crystal	symmetry	case	lab value	theory	remark	result
(111) NaTl-type LiCd surface	-	3.8 Å thick layer	-	rSCAN	-	vacuum work function 3.68 eV
4H-Ag	P63/mmc	(0001) surface, 11.9 Å film	Ag (Fm-3m): mean surface energy = 1.14 J/m² (crystal-vapour)	DFT (PBE)	-	surface energy σ 0.71 J m-2
zinc-blende GaAs	F-43m	-	shear modulus = 46.6 GPa, Young's modulus = 118 GPa, C11 = 119 GPa (300 K), C12 = 53.2 GPa (zincblende, single crystal, pure), C44 = 60.3 GPa (zincblende), Poisson's ratio = 0.29 (sphalerite)	DFT (PBE)	doubtful: the k-mesh, or the interpolation on it, may be too coarse	polycrystalline shear modulus in the Voigt-Reuss-Hill approximation 35.45 GPa; aggregate Young's modulus Y (VRH) 86.54 GPa; single-crystal elastic constant C11 87.39 GPa; single-crystal elastic constant C12 33.72 GPa; single-crystal elastic constant C44 42.72 GPa; νH 0.221
Hf2CSi	Imm2	(100) surface, 9.3 Å film	-	rev-vdW-DF2	-	calculated energy gap 0.00 eV
GeSe2 (germanium diselenide)	Fdd2, No. 43	(010)-oriented surface, 22.1 Å thick layer	bulk GeSe2 (amorphous): optical gap = 2.1 eV (298 K)	hybrid DFT (HSE06)	-	calculated energy gap 1.98 eV
(10-10) In6 N5 P1 surface	P31m, No. 157	16.4 Å thick layer	-	MACE-MPA-0 (machine-learned potential)	-	surface energy σ 1.11 J m-2
Pt3Zn3Ge2	Pm	Al substituting for Zn (next to 5 Pt and 1 Zn), 1 in 12	-	DFT (PBE)	-	density of states within about 0.4 eV of the Fermi energy 0.324 states/eV per atom
LaIr2Si2	P4/nmm	(100) surface, 8.4 Å film	-	DFT (PBEsol)	-	density of states within about 0.2 eV of the Fermi energy 0.516 states/eV per atom
NbPt2Si3	Pmc21	neutral Si vacancy (next to 2 Nb, 4 Pt and 2 Si), 24-atom cell	-	DFT-LDA	-	mean outward displacement of first-shell atoms from the defect site 0.007 Å; maximum host-atom displacement 0.170 Å
(100) rutile-type iridium oxide surface	-	11.4 Å thick layer	-	RPBE	-	vacuum work function 6.00 eV
(001) Mn1 P2 Ru1 surface	P21/m, No. 11	12.0 Å thick layer	-	DFT (PBE)	doubtful	density of states within about 0.2 eV of the Fermi energy 0.844 states/eV per atom
Au2 La1	-	film with its surfaces parallel to the (110) planes, around 8 angstroms thick, outermost gold swapped out for indium	-	DFT (r2SCAN)	-	density of states within about 0.2 eV of the Fermi energy 0.914 states/eV per atom